PBE predicts that a 2D form of BiSb$_{3}$Se$_{3}$Te$_{3}$ (-1.2% in-plane biaxial strain) (remark: doubtful) has an IP of 4.78 eV. LDA gives NbMo$_{3}$Se$_{8}$ (P$\bar{6}$m2, #187) a theoretical E$_{gap}$ of 0.00 eV. PBEsol predicts that niobium monophosphide (P$\bar{6}$m2, #187) has a transverse elastic wave velocity in the polycrystal of 4.246 km s⁻¹ and a Debye temperature Θ$_{D}$ from the average sound velocity of 562.2 K. r2SCAN+SOC gives Ca$_{3}$SiTe (P$\bar{6}$m2, #187) a theoretical E$_{gap}$ of 0.35 eV. PBEsol predicts that AgCuO (Cmcm, #63) (-3% (100) biaxial strain) has a V/N of 12.9 A^3/atom. PBE gives ZnPb4SSe4 (I4mm) a m$_{e}$* of 0.23 m_e. SevenNet-l3i5 (machine-learned potential) predicts that Sr$_{2}$ZrHfO$_{6}$ (P4mm, #99) has a V/N of 14.6 A^3/atom. PBEsol gives Ni$_{2}$MnHg (Fm$\bar{3}$m, #225) a density ρ of 11.62 g/cm3, an avg. NN distance r$_{NN}$ of 2.586 Å, an a-axis lattice constant of 5.973 Å and an average of the 8 shortest interatomic distances from the Hg site of 2.586 Å. PBE predicts that Ge$_{2}$SiN$_{4}$ (Imma, #74) (remark: doubtful: it includes the strain energy of another functional's geometry) has a ΔH$_{f}$ of -0.23 eV atom⁻¹. r2SCAN+rVV10 predicts that Rb$_{2}$MnTe$_{2}$ (Ibam, #72) has a maximum site-projected spin moment of 4.337 μB. In experiments on In0.5Ga0.5N (alloy, wurtzite, P63mc), the band gap is 1.75 eV (film, 295 K, optical absorption). PBE+D3(BJ) gives InGaN$_{2}$ (P$\bar{4}$m2, #115) (ε_[100] = +1%, uniaxial) a theoretical E$_{gap}$ of 0.20 eV. When SnO2 (P42/mnm) is measured, the volume is 11.91 Å³/atom (diffraction). LDA predicts that α-PbO2-type tin(IV) oxide has a V/N of 11.9 A^3/atom.